Calculated properties

LaCuSnS$_3$ [P2$_1$/m] / DFT (r2SCAN) / K$_0$ 49 GPa
YB$_4$ [P4/mbm] / DFT (r2SCAN) / K$_0$ 183 GPa; vs observed: bulk modulus = 185 GPa (powder, high-pressure X-ray diffraction)
Ba$_5$Ga$_2$As [I4/mcm] / DFT (r2SCAN) / K$_0$ 24 GPa
trirutile MgTa$_2$O$_6$ / DFT (r2SCAN) / K$_0$ 194 GPa; vs observed: bulk modulus = 205.8 GPa (powder, high-pressure synchrotron X-ray diffraction)